{"compound": "L10 NbIr", "method": "HSE06+D3", "elastic modulus C33 [GPa]": 563, "elastic modulus C44 [GPa]": 162, "elastic modulus C66 [GPa]": 55.2}
{"compound": "Ca3Ga3TaSi2O14", "space_group": "P321", "method": "r²SCAN+D3", "elastic modulus C33 [GPa]": 236, "elastic modulus C44 [GPa]": 36.4, "elastic modulus C66 [GPa]": 41.5, "observed": "C33 = 227.3 GPa (296 K, at constant electric field), C44 = 39.02 GPa (4.2 K, ultrasonic pulse-echo), C66 = 40.6 GPa (impedance and pulse-echo)"}
{"compound": "V2AlC MAX phase", "space_group": "P63/mmc", "method": "B3LYP", "elastic modulus C33 [GPa]": 321, "elastic modulus C44 [GPa]": 147, "elastic modulus C66 [GPa]": 141}
{"compound": "diamond-cubic Ge", "space_group": "Fd-3m", "method": "DFT (PBE)", "elastic modulus C33 [GPa]": 104, "elastic modulus C44 [GPa]": 55.6, "elastic modulus C66 [GPa]": 55.6, "observed": "C44 = 67.7 GPa (diamond structure, 298 K)"}
{"compound": "cubic BaZrO3", "space_group": "Pm-3m", "method": "r²SCAN+D4", "elastic modulus C33 [GPa]": 324, "elastic modulus C44 [GPa]": 91.6, "elastic modulus C66 [GPa]": 91.6}
{"compound": "rutile TiO2", "space_group": "P42/mnm", "method": "DFT (PBEsol)", "elastic modulus C33 [GPa]": 500, "elastic modulus C44 [GPa]": 120, "elastic modulus C66 [GPa]": 229, "observed": "C33 = 483.95 GPa (rutile, single crystal, 298 K), C44 = 124.43 GPa (rutile, single crystal, 298 K), C66 = 192 GPa (rutile, 298 K)"}
{"compound": "rutile-type NiF2", "method": "vdW-DF2", "elastic modulus C33 [GPa]": 190, "elastic modulus C44 [GPa]": 37.7, "elastic modulus C66 [GPa]": 83.7, "observed": "C33 = 220.8 GPa (300 K, ultrasonic pulse superposition), C44 = 46.5 GPa (300 K, ultrasonic pulse superposition), C66 = 99.4 GPa (300 K, ultrasonic pulse superposition)"}
{"compound": "monoclinic ZrO2", "space_group": "P21/c", "method": "r2SCAN meta-GGA", "elastic modulus C33 [GPa]": 250, "elastic modulus C44 [GPa]": 86.1, "elastic modulus C66 [GPa]": 129}
{"compound": "Ni2SiO4", "space_group": "Fd-3m", "method": "DFT (PBEsol)", "elastic modulus C33 [GPa]": 356, "elastic modulus C44 [GPa]": 85.0, "elastic modulus C66 [GPa]": 85.0, "observed": "C44 = 106 GPa (single crystal, 293 K, Brillouin spectroscopy)"}
{"compound": "LaB6", "space_group": "Pm-3m", "method": "vdW-DF2", "elastic modulus C33 [GPa]": 437, "elastic modulus C44 [GPa]": 89.9, "elastic modulus C66 [GPa]": 89.9, "observed": "C44 = 84 GPa (single crystal, 200 K, ultrasonic)"}
{"compound": "α-Cr", "method": "BEEF-vdW", "elastic modulus C33 [GPa]": 392, "elastic modulus C44 [GPa]": 97.9, "elastic modulus C66 [GPa]": 97.9, "observed": "C44 = 101 GPa (cubic, single crystal, 298 K, adiabatic)"}
{"compound": "CaCu5-type LaNi5", "space_group": "P6/mmm", "method": "vdW-DF3-opt2", "elastic modulus C33 [GPa]": 268, "elastic modulus C44 [GPa]": 64.7, "elastic modulus C66 [GPa]": 49.6, "observed": "C33 = 230 GPa (hexagonal), C44 = 59.9 GPa (hexagonal)"}